Calculated properties

| formula | space group | case | measured | theory | remark | result |
|---|---|---|---|---|---|---|
| Ti4Ir3 | I4/mmm | start: r²SCAN | - | G0W0 from r2SCAN | - | lifetime of electrons at 2 eV by G0W0 2.86 fs; inelastic mean free path of electrons at 2 eV by G0W0 0.9 nm; lifetime of holes at 2 eV by G0W0 7.6 fs; inelastic mean free path of holes at 2 eV by G0W0 3.3 nm; inelastic mean free path of electrons at 5 eV by G0W0 0.7 nm |
| sulvanite-type Cu₃VSe₄ | - | temperature: 600, carriers: electrons, doping: 19 | - | phonons at Γ and the response to a field (r2SCAN+rVV10) | - | static permittivity, as AMSET was given it 8.4; polar phonon's effective energy 24 meV |
| Pd5GaAs | P4/mmm | - | - | r2SCAN meta-GGA | - | shear modulus 65 GPa; Young's modulus 173 GPa |
| LuInO₃ | #185 | - | - | r2SCAN meta-GGA | - | lattice thermal conductivity in its best direction at 300 K by the Boltzmann equation in r2SCAN 10.66 W/(m K) |
| MgCo₂O₄ | #227 | - | - | DFT-LDA | - | reflectance at 58.4 nm by TDDFT 11.9 %; reflectance at 30.4 nm by TDDFT 1.42 %; depth of absorption at 58.4 nm by TDDFT 7.0 nm; depth of absorption at 30.4 nm by TDDFT 13.2 nm |
| Li₂Ti₄O₉ | #165 | - | - | r2SCAN with the gap of HSE06, with independent particles | - | film's extinction coefficient k at 633 nm 0.00; film's refractive index n at 633 nm 2.27 |
| Ca3TeSe2 | Immm | - | - | r2SCAN+rVV10 | - | volume 28 Å³/atom |
| KMgP | #129 | - | - | r2SCAN meta-GGA | - | shear modulus 22 GPa; Young's modulus 54 GPa |
| Cd₁₁In | #38 | (101) surface plane | - | r2SCAN meta-GGA | - | surface energy 0.5 J/m2 |
| MgHfN₂ | #141 | - | - | HSE06 hybrid DFT | - | lattice thermal conductivity along a at 300 K by the Boltzmann equation in HSE06 16.17 W/(m K); lattice thermal conductivity along b at 300 K by the Boltzmann equation in HSE06 16.17 W/(m K); lattice thermal conductivity along c at 300 K by the Boltzmann equation in HSE06 14.01 W/(m K); free path beyond which half of the heat is carried at 300 K by the Boltzmann equation in HSE06 251.0 nm; mean lattice thermal conductivity with one isotope of each element at 300 K by the Boltzmann equation in HSE06 15.72 W/(m K); share of the heat-carrying phonons' scattering that is by four-phonon collisions at 300 K by the Boltzmann equation in HSE06 9.9 % |
| Cu3HfTe4 | Pmc21 | - | - | rev-vdW-DF2 | - | energy of formation -0.3 eV/atom |
| Cd₄Se₃S | #160 | - | - | r2SCAN meta-GGA | - | lattice thermal conductivity along a at 300 K by the Boltzmann equation in r2SCAN 6.02 W/(m K); lattice thermal conductivity along b at 300 K by the Boltzmann equation in r2SCAN 6.02 W/(m K); lattice thermal conductivity along c at 300 K by the Boltzmann equation in r2SCAN 6.11 W/(m K); free path beyond which half of the heat is carried at 300 K by the Boltzmann equation in r2SCAN 130.5 nm; mean lattice thermal conductivity with one isotope of each element at 300 K by the Boltzmann equation in r2SCAN 6.17 W/(m K); share of the heat-carrying phonons' scattering that is by four-phonon collisions at 300 K by the Boltzmann equation in r2SCAN 38.0 % |
| RbLaF4 | Pnma | - | - | r2SCAN meta-GGA | - | energy of formation -4.0 eV/atom |
| Ti₃SiN | #63 | - | - | r2SCAN meta-GGA | - | energy of formation -1.3 eV/atom |
| B2 ScAg | Pm-3m | - | formation enthalpy = -52.5 kJ/mol, or -0.272 eV/atom | r2SCAN meta-GGA | - | energy of formation -0.3 eV/atom |
| SnGe₃ | #115 | (211) surface plane | - | r2SCAN meta-GGA | - | surface energy 0.9 J/m2 |
| Y₂ZnO₄ | #227 | - | - | r2SCANh | without LO-TO splitting | top optical phonon 567 cm-1 |
| MgNi₄O₆ | #63 | - | - | r2SCAN meta-GGA | - | net moment 0.0 μB/atom |
| ilmenite-type ZnGeO₃ | - | - | - | optB86b-vdW | - | net moment 0.0 μB/atom |
| Al₃BN₄ | #8 | - | - | r2SCAN+rVV10 | - | energy of formation -1.4 eV/atom |
| SrTa₄O₁₀ | #1 | - | - | r2SCAN meta-GGA | - | density 8.55 g/cm³; energy above competing phases 176 meV/atom; cohesive energy 7.07 eV/atom |
| Hf₂ReMn₃ | #194 | - | - | r2SCAN meta-GGA | - | bulk modulus 144 GPa |
| MgZrNi4 | F-43m | - | - | r2SCAN meta-GGA | - | bulk modulus 167 GPa |
| TiGeO₄ | #65 | - | - | r2SCANh, of the electrons alone, at long wavelengths | - | birefringence 0.243; refractive index 2.237 |
| spinel MgAl₂S₄ | - | temperature: 300, mass of: Al, mass: 52.0 | - | Boltzmann equation in r2SCAN, with Al's mass set to 52 | - | mean lattice thermal conductivity at 300 K by the Boltzmann equation in r2SCAN, with one element's mass changed 8.66 W/(m K); lattice thermal conductivity in its best direction at 300 K by the Boltzmann equation in r2SCAN, with one element's mass changed 8.66 W/(m K); lattice thermal conductivity in its worst direction at 300 K by the Boltzmann equation in r2SCAN, with one element's mass changed 8.66 W/(m K); ratio of the best direction's lattice thermal conductivity to the worst's at 300 K by the Boltzmann equation in r2SCAN, with one element's mass changed 1.00; mean lattice thermal conductivity with one isotope of each element at 300 K by the Boltzmann equation in r2SCAN, with one element's mass changed 8.72 W/(m K); mean width of the phonons, as a share of their frequency, at 300 K by the Boltzmann equation in r2SCAN, with one element's mass changed 1.39 % |
| orthorhombic RuB₂ | - | - | - | r2SCAN meta-GGA | - | spread of the superconducting gap over the Fermi surface in r2SCAN, with any correction for spin-orbit coupling 149 %; London penetration depth without defects in r2SCAN, with any correction for spin-orbit coupling 64 nm; coherence length without defects in r2SCAN, with any correction for spin-orbit coupling 1027 nm; product of λ and the phonons' mean square energy in r2SCAN, with any correction for spin-orbit coupling 765 meV²; logarithmic mean energy of the phonons that couple in r2SCAN, with any correction for spin-orbit coupling 30.4 meV |
| 1T-TiS₂ | #164 | - | band gap = 0.3 eV (give or take 0.1, an indirect gap, at an unstated temperature, by angle-resolved photoemission, on a nearly stoichiometric sample) | HSE06 hybrid DFT | - | theoretical band gap 0.6 eV |
| YBiCr₂O₈ | #22 | - | - | r2SCAN+U | - | shear modulus 43 GPa; Young's modulus 115 GPa |
| AcPt2Zn4 | P42/mnm | - | - | r2SCAN meta-GGA | - | root-mean-square Fermi velocity 6.22 10⁵ m/s; plasma frequency along a 4.42 eV; plasma frequency along b 4.42 eV; plasma frequency along c 5.17 eV |
| SrIn₂P₂ | #194 | - | - | HSE06 hybrid DFT | - | theoretical least direct gap 1.02 eV |
| NaNbN₂ | #166 | - | - | r2SCAN meta-GGA | - | shear modulus 103 GPa; Young's modulus 249 GPa |
| BaY2O4 | Pnma | - | - | r2SCAN0, of the electrons alone, at long wavelengths | - | birefringence 0.024; refractive index 1.911 |